LaScPtCoZn4 (space group Amm2)
functional: DFT-HSE06
formation energy from the elements: -0.37 eV atom⁻¹

C26H16S2 (space group P2/c)
functional: RS-DDH
calculated energy band gap: 4.04 eV

C₂₃H₁₂F₃NO₆S₄ (space group P-1)
functional: rVV10
CBM effective mass: 4.54 m_e

AuIn₂Pd (space group P-3m1)
functional: DFT-r2SCAN
formation energy from the elements: -0.41 eV atom⁻¹

Au₂CuTa (space group P4/mmm)
functional: PET-OMat-S (machine-learned potential)
volume: 16.3 A^3/atom

BrMgO₆Tl (space group P-31c)
functional: MACE-MPA-0 (machine-learned potential)
VRH shear modulus G: 40.00 GPa
Young's modulus (Voigt–Reuss–Hill average): 105.9 GPa
max. Γ phonon freq. (computed cell): 593.4 1/cm
energy relative to the P312 ordering: -6.648 meV per atom
polycrystalline Poisson's ratio ν (Hill average): 0.324
longitudinal sound speed in the polycrystalline material: 4.995 km/s

Ge₂N₂SSc₈Se₃ (space group C2/m)
functional: DFT-r2SCAN
volume: 18.0 A^3/atom

BaGd2Se3 (space group P-3m1), on the lattice of BaLa2Se3
functional: DFT-r2SCAN
transverse sound velocity vt of the polycrystalline aggregate: 2.007 km/s
Debye temperature derived from elastic moduli: 211.3 K

AlFePt (space group P6₃/mmc)
functional: BEEF-vdW
volume: 14.3 A^3/atom

CoRuNi2Cu8 (space group I4/mmm)
functional: MACE-MPA-0 (machine-learned potential)
bulk modulus K: 150 GPa

AgCu (space group R-3m), -1.5% [0001] uniaxial strain
functional: DFT (LDA)
N(E) within ~0.2 eV of EF: 0.291 states/eV per atom
average Fermi velocity: 12.04 10⁵ m/s

CoGaNb (space group P-62m)
functional: DFT-PBEsol
mass density: 8.906 g/cm3
average nearest-neighbor distance: 2.484 Å
lattice parameter a: 6.641 Å
cell length c: 3.245 Å
average nearest-neighbor distance at the 12-coordinate Ga site: 2.727 Å

F₆MoSb (space group R-3)
functional: MVS
magnetic moment: 0.38 μB/atom

CdO₂Pb₄S₁₂Sr₄Zn (space group P-4)
functional: DFT-PBEsol
formation energy from the elements: -0.99 eV atom⁻¹

AuCo₇In₄ (space group P-6m2)
functional: DFT-PBEsol
calculated energy band gap: 0.00 eV

chalcopyrite AgAlS2 (space group I-42d), -2% biaxial strain in the (100) plane
functional: DFT-PBEsol
volume: 20.5 A^3/atom
observed: unstrained AgAlS2 (I-42d): volume 20.80 Å³/atom (diffraction)